In5Ga3Se7S (space group P3m1) (at 2 GPa) was studied in HSE06+D3, where its calculated bandgap equals 1.30 eV. Within hybrid DFT (HSE06), Pb7STe6 (space group C2/m) (+0.5% (001) biaxial strain) is found to have a calculated bandgap of 1.08 eV. C40 CrSi2 (+1% uniaxial strain parallel to [0001]) was studied in DFT (r2SCAN), where its ΔE vs. the undeformed cell equals 1.423 meV/atom and its uniaxial stress (tension positive) equals 3.910 GPa. alpha-NiMoO4 (+0.8% (001) biaxial strain) was studied in hybrid DFT (HSE06), where its longest Ni bond length in the first coordination shell equals 2.123 Å and its out-of-plane strain normal to (001) equals -0.662 %. Within HSE06+D3(BJ), GeSeTe (space group Immm) (at 4.5 GPa) is found to have a calculated bandgap of 0.00 eV. Au2PdSn4 (space group R-3m) was studied in MS-PBEl, where its mean density of states in a window of roughly ±0.2 eV centred on EF equals 0.423 states/eV per atom. Within DFT-PBEsol, Ag4InSn2Sb (space group Pmm2) is found to have a K0 of 72 GPa. Within DFT-PBEsol, Fe2CoNiB4 (space group Amm2) is found to have a longest B bond length in the first coordination shell of 2.143 Å. Within DFT (r2SCAN), NbCu3 (space group I4/mmm) is found to have an E_form of 0.09 eV/atom. Zn5STe4 (space group Imm2) was studied in evGW@r²SCAN, where its calculated smallest valence-to-conduction band gap at the same k-point equals 2.537 eV. Within DFT (r2SCAN), MgV2O4 (space group Cmcm) (AFM stacking of FM (010) layers) is found to have a mean density of states in a window of roughly ±0.4 eV centred on EF of 0.568 states/eV per atom, a maximum local spin moment of 1.523 Bohr magnetons and an energy difference E − EFM (reference initialized as FM) of -45.28 meV per V atom. In experiments on MgV2O4 (tetragonally distorted spinel, I-4m2), the ordered moment is 0.47 μB (for V, neutron diffraction). Within DFT (r2SCAN), La2Sc4Bi2S (space group Cm) is found to have a cell volume per atom of 27.2 Å³ per atom. A free-standing 2D crystal of WMoS3Se (ΔL/L0 = +2% along the in-plane direction orthogonal to a shortest lattice vector, other dimensions clamped) was studied in DFT (r2SCAN), where its lowest zone-center optical phonon frequency (negative if imaginary) equals 123.9 1/cm. HfZr3Se12 (space group Cm) (-1.5% uniaxial strain parallel to [010]) was studied in DFT (r2SCAN), where its calculated smallest valence-to-conduction band gap at the same k-point equals 0.805 eV. La2Sc2In2O (space group I4/mmm) was studied in hybrid DFT (HSE06), where its calculated bandgap equals 0.00 eV. Within DFT (r2SCAN), Mg2PbHg9S6Te6 (space group Cm) is found to have a calculated bandgap of 0.00 eV.